When mercury on the cadmium site (site 5 of 5) in Cd₈Se₃Te₅ (Cm) (1 in 16) is calculated with HSE06, the calculated max. energy gap near EF is 1.244 eV and the calculated energy gap between occupied and unoccupied states is 1.244 eV. When the La₂AuZnSi₂ (112̄0) surface (P6̄m2) (10.6 Å film) is calculated with HSE06 (remark: doubtful: it includes the strain energy of another functional's geometry), the surface energy σ is 1.3 J/m^2. We ran EV93 on neutral tantalum on the platinum site in TaFePt₂ (I4/mmm) (36-atom cell) and found that its electronic density of states near the Fermi level (within about 0.4 eV) is 0.655 states/eV per atom, its spin polarisation near the Fermi level is -30.88 %, its total spin moment per cell is 20.23 μB and its max. atomic spin moment ms is 2.600 μB. We ran HSEsol on chlorine on the selenium site in In₂TeSe (R3̄m) (1 in 7) and found that its electronic density of states near the Fermi level (within about 0.4 eV) is 0.410 states/eV per atom. When MgZnGeO4 (Imma) is calculated with LDA (remark: doubtful), the hole effective mass mh* harmonically averaged over directions is 1.344 mₑ. When a neutral vacancy on the titanium sublattice in Ta₂TiO₆ (P4₂/mnm) (36-atom cell) is calculated with HSE06, the electronic density of states near the Fermi level (within about 0.4 eV) is 0.149 states/eV per atom, the spin polarisation near the Fermi level is 36.60 %, the total spin moment per cell is 4 μB and the max. atomic spin moment ms is 0.896 μB. When RuIrCuAl (P4mm) is calculated with HISS+SOC, the electronic density of states near the Fermi level (within about 0.2 eV) is 0.378 states/eV per atom and the mean Fermi speed is 4.250 10⁵ m/s. We ran PBEsol on Ti₄Pt₅Zn (P4/mmm) (remark: without LO-TO splitting) and found that its highest Γ-point phonon frequency is 297 cm-1. We ran HSE06 on kesterite CuAgZnSnS₄ and found that its calculated energy band gap is 1.3 eV. Experiment gives CuAgZnSnS4 (I-4) a band gap of 1.57 eV (film, reflectance). When neutral palladium on the yttrium site in Y₂PdGe₂ (P4/mbm) (30-atom cell) is calculated with HSE06, the electronic density of states near the Fermi level (within about 0.4 eV) is 0.430 states/eV per atom. We ran MS1 on the Zr₂AuGe₂ (100) surface (P4/mbm) (13.6 Å film) (remark: doubtful: it includes the strain energy of another functional's geometry) and found that its surface energy σ is 1.6 J/m^2. We ran r2SCAN+SOC on zirconium on the scandium site in BaSc₂Pt₂ (I4/mmm) (1 in 10) (remark: doubtful: it includes the strain energy of another functional's geometry) and found that its ΔE_sub is 0.5 eV.